* ZnEr2BaO5 (#62): r2SCANh (remark: 4f levels left out) theoretical smallest direct gap 4.52 eV
* chrysoberyl (Al2BeO4): r2SCAN+rVV10 theoretical smallest direct gap 7.36 eV [observed: band gap 9.0 eV (single crystal, 300 K, estimate from VUV reflection and luminescence excitation spectra)]
* cubic perovskite CsCaCl3 (Pm-3m): vdW-DF3-opt2 theoretical smallest direct gap 5.56 eV
* BeAl6O10 (P21/c): B3LYP theoretical smallest direct gap 7.75 eV
* Ba2RbP5O15 (#7), structure relaxed at the r²SCAN level: G₀W₀@r2SCAN theoretical smallest direct gap 8.78 eV
* ZnSe: HSEsol theoretical smallest direct gap 2.35 eV [observed: band gap 2.82 eV]
* SnF4 (I4/mmm): HSE06, corrected for spin-orbit coupling theoretical smallest direct gap 5.99 eV
* Na6Si3OS8 (#14): r²SCAN theoretical smallest direct gap 4.16 eV
* alpha-CuSCN: revPBE+D3 theoretical smallest direct gap 2.46 eV [observed: CuSCN (rhombohedral beta-CuSCN, R3m): smallest direct gap 3.84 eV (film, UV-vis absorption)]
* alpha-Bi2Mg3: r²SCAN theoretical smallest direct gap 0.42 eV
* YAG (Al5Y3O12) (#230), structure relaxed at the r²SCAN level: HSE theoretical smallest direct gap 6.26 eV [observed: band gap 8.0 eV]
* tetragonal ZnF2: PBE0 theoretical smallest direct gap 6.91 eV [observed: band gap 7.0 eV]
* KAsSe2 (#9), cell and ions relaxed in r2SCAN+rVV10: an optimally tuned hybrid with spin-orbit coupling theoretical smallest direct gap 3.02 eV
* cotunnite (PbCl2) (#62): B3LYP theoretical smallest direct gap 5.17 eV [observed: band gap 4.86 eV (orthorhombic, 5 K, from n=1 and n=2 excitons, assumed hydrogenic, exciton series)]
* NbI5 (#2): PBE0 theoretical smallest direct gap 2.47 eV
* tetragonal AuCsI3 perovskite (#139): r2SCAN+rVV10, corrected for spin-orbit coupling theoretical smallest direct gap 0.52 eV [observed: band gap 1.31 eV]
* CdNa2Ge2S6 (#9): HSEsol theoretical smallest direct gap 3.43 eV
* FeTe2O5Br (#14): r2SCAN0 theoretical smallest direct gap 4.06 eV
* marcasite-type RuP2 (#58), structure relaxed at the r²SCAN level: an optimally tuned hybrid with spin-orbit coupling theoretical smallest direct gap 1.34 eV
* rutile-type RuO2: PBE0 theoretical smallest direct gap 1.50 eV
* RbH2PO4 (I-42d): HSE06+D3 theoretical smallest direct gap 7.50 eV
* KTiO5As (#33): HSE theoretical smallest direct gap 5.03 eV [observed: optical gap 3.22 eV (along b, polarized transmission)]
* triclinic WCuO4 (#2): HSEsol theoretical smallest direct gap 3.51 eV
* CoP3 (#204): B3LYP theoretical smallest direct gap 0.85 eV